{"formula": "Ge5Si9", "sg": "C2", "xc": "GGA-PBE", "mean electron effective mass [m_e]": 0.28}
{"formula": "ordered Hg0.5Mg0.5S", "sg": "P3m1, #156", "xc": "GGA-PBE", "remark": "without LO-TO splitting", "highest zone-center phonon frequency [cm-1]": 311}
{"formula": "WMoYCsO8", "sg": "P3m1, #156", "xc": "GGA-PBE", "theoretical band gap [eV]": 4.17}
{"formula": "TiHfPbSrO6", "sg": "I-4, #82", "case": "ε_biax = +1% in the (100) plane", "xc": "MACE-MPA-0 (machine-learned potential)", "energy relative to the unstrained cell [meV/atom]": 1.704, "mean in-plane stress, positive in tension [GPa]": 1.915}
{"formula": "Si2GeO6", "sg": "C222", "case": "-2% biaxial strain in the (010) plane", "xc": "GGA-PBEsol", "energy relative to the unstrained cell [meV/atom]": 6.578, "mean in-plane stress, positive in tension [GPa]": -3.512}
{"formula": "Al4P2AsSb", "sg": "Pmm2, #25", "xc": "PBE+D3(BJ)", "formation energy [eV/atom]": -0.38}
{"formula": "B5AlP4As2", "sg": "Cm, #8", "xc": "MACE-MPA-0 (machine-learned potential)", "shear modulus (Hill average) [GPa]": 63.12, "Young's modulus (Hill average) [GPa]": 163.6, "Poisson's ratio (Hill average)": 0.296, "Vickers hardness (empirical estimate) [GPa]": 9.531, "longitudinal speed of sound in a polycrystal [km/s]": 7.754, "transverse speed of sound in a polycrystal [km/s]": 4.172}
{"formula": "Cs2ZnS2O6", "sg": "R-3m", "xc": "GGA-PBEsol", "bulk modulus [GPa]": 32}
{"formula": "NiClI", "case": "freestanding sheet, biaxial in-plane strain ε = +0.5%", "xc": "LDA+U", "remark": "doubtful", "ionization energy [eV]": 6.28}
{"formula": "GeSi3O8", "sg": "Cmmm", "case": "+1.6% biaxial strain in the (001) plane", "xc": "GGA-PBE", "mean electron effective mass [m_e]": 0.41}
{"formula": "tellurium", "sg": "C2/m, #12", "xc": "MACE-MPA-0 (machine-learned potential)", "remark": "doubtful: it relaxed to a cell whose proportions differ from the given one's by over 8%", "volume [Å³/atom]": 32.6, "measured": "Te (P3121): volume 33.99 Å³/atom (diffraction)"}
{"formula": "NbMoN2", "sg": "P-3m1", "xc": "GGA-PBE", "remark": "without LO-TO splitting", "highest zone-center phonon frequency [cm-1]": 580}
{"formula": "ScBe5", "sg": "P6/mmm, #191", "case": "ε_biax = -1.5% in the (0001) plane", "xc": "r²SCAN", "density of states within about 0.2 eV of the Fermi level [states/eV per atom]": 0.261, "energy relative to the unstrained cell [meV/atom]": 4.121, "mean in-plane stress, positive in tension [GPa]": -4.168}
{"formula": "tungsten monophosphide", "sg": "P6_3/mmc, #194", "xc": "GGA-PBE", "density [g/cm³]": 9.935, "mean distance to the nearest neighbour [Å]": 2.363, "lattice constant a [Å]": 4.093, "lattice constant c [Å]": 4.949, "shortest distance from W to another atom [Å]": 2.363, "measured": "WP (MnP-type, Pnma): density 12.3 g/cm³"}
{"formula": "magnesium dichloride", "sg": "P4_2/mnm, #136", "case": "ε_biax = +1% in the (001) plane", "xc": "SCAN", "volume [Å³/atom]": 21.8, "measured": "unstrained MgCl2 (P-3m1): volume 22.68 Å³/atom (diffraction)"}
{"formula": "LiBSe2", "sg": "P3m1, #156", "xc": "SevenNet-l3i5 (machine-learned potential)", "volume [Å³/atom]": 18.2}
{"formula": "TiNbN2", "sg": "P-6m2", "case": "at 4 GPa", "xc": "GGA-PBEsol", "density of states within about 0.2 eV of the Fermi level [states/eV per atom]": 0.447, "mean Fermi velocity [10⁵ m/s]": 3.801}
{"formula": "WZrO5", "sg": "Pmn2_1, #31", "case": "ε_biax = +1.2% in the (010) plane", "xc": "GGA-PBEsol", "hole mass (harmonic mean over directions) [m_e]": 2.655, "energy relative to the unstrained cell [meV/atom]": 4.323, "mean in-plane stress, positive in tension [GPa]": 4.191}
{"formula": "Nb2Al2Pb3BaO12", "sg": "I4mm, #107", "xc": "GGA-PBEsol", "remark": "doubtful", "mean electron effective mass [m_e]": 0.41}
{"formula": "ordered Sn0.25Ge0.125Si0.625", "sg": "Cm, #8", "xc": "GFN1-xTB (tight binding)", "lowest optical phonon at the zone centre (negative if imaginary) [cm⁻¹]": 31.19}
{"formula": "Ir3Ta", "sg": "Pm-3m, #221", "case": "with the lattice vectors of FeIr3", "xc": "GGA-PBE", "elastic constant C44 [GPa]": 332.4, "Poisson's ratio (Hill average)": 0.256, "longitudinal speed of sound in a polycrystal [km/s]": 6.023, "transverse speed of sound in a polycrystal [km/s]": 3.449, "elastic Debye temperature [K]": 473.4}
{"formula": "GeSb2STe3", "case": "freestanding sheet", "xc": "rVV10", "remark": "doubtful", "ionization energy [eV]": 4.53}
{"formula": "ordered Zr0.25Ti0.75O2", "sg": "C222, #21", "case": "ε_biax = +1.2% in the (100) plane", "xc": "GGA-PBEsol", "lattice constant a [Å]": 5.330, "lattice constant b [Å]": 10.01, "lattice constant c [Å]": 5.479, "density [g/cm³]": 4.121, "mean distance to the nearest neighbour [Å]": 1.941, "shortest distance from O to its first shell of neighbours [Å]": 1.911}
{"formula": "Ge2VSbTe5", "sg": "P3m1", "case": "+0.5% uniaxial strain along [11-20]", "xc": "rev-vdW-DF2", "volume [Å³/atom]": 27.8}
{"formula": "ordered Hf0.5Zr0.5S2", "sg": "P-3m1, #164", "case": "-4.5% uniaxial deformation along [1-100], cell otherwise fixed", "xc": "GGA-PBEsol", "hole mass (harmonic mean over directions) [m_e]": 0.310}
{"formula": "1T'-TaTe2", "sg": "C2/m", "xc": "r2SCAN+D3(BJ)", "lattice constant a [Å]": 14.81, "lattice constant b [Å]": 3.662, "lattice constant c [Å]": 9.443, "density [g/cm³]": 9.103, "mean distance to the nearest neighbour [Å]": 2.736, "β of the conventional cell [°]": 111.2, "measured": "a = 14.76, b = 3.63, c = 9.32 Å (X-ray diffraction at room temperature, on the paper's own axes), density 9.4 g/cm³"}
{"formula": "hcp Nb", "sg": "P63/mmc", "xc": "r²SCAN", "volume [Å³/atom]": 18.5, "measured": "Nb (Im-3m): volume 18.07 Å³/atom (diffraction)"}
{"formula": "rutile WO2", "sg": "P42/mnm", "xc": "GGA-PBEsol", "formation energy [eV/atom]": -1.96, "measured": "WO2 (P21/c): formation enthalpy -589.5 kJ/mol (298.15 K)"}
{"formula": "ordered Ga0.75Al0.25", "sg": "I4/mmm, #139", "case": "at 16 GPa", "xc": "r2SCAN+rVV10", "remark": "doubtful", "mean Fermi velocity [10⁵ m/s]": 15.65}
{"formula": "V2STe2", "sg": "P-6m2, #187", "case": "+3.6% shear deformation between [1-100] and [11-20]", "xc": "PET-OMat-S (machine-learned potential)", "energy relative to the unstrained cell [meV/atom]": 0.974, "shear stress [GPa]": 0.425}
{"formula": "boron nitride", "sg": "P6_3/mmc, #194", "case": "ε_biax = +2.4% in the (0001) plane", "xc": "rVV10", "lattice constant a [Å]": 2.576, "density [g/cm³]": 2.135, "mean distance to the nearest neighbour [Å]": 1.487, "shortest distance from B to its first shell of neighbours [Å]": 1.487, "longest distance from B to its first shell of neighbours [Å]": 1.487, "strain normal to the (0001) plane [%]": 0.371, "measured": "unstrained BN (hexagonal B12, P63/mmc): a = 2.52, c = 6.7 Å; unstrained BN (hexagonal, P63/mmc): density 2.29 g/cm³"}
{"formula": "SnTiS4", "sg": "P-3m1, #164", "case": "ε_biax = +1.6% in the (0001) plane", "xc": "PBE+D3(BJ)", "volume [Å³/atom]": 20.8}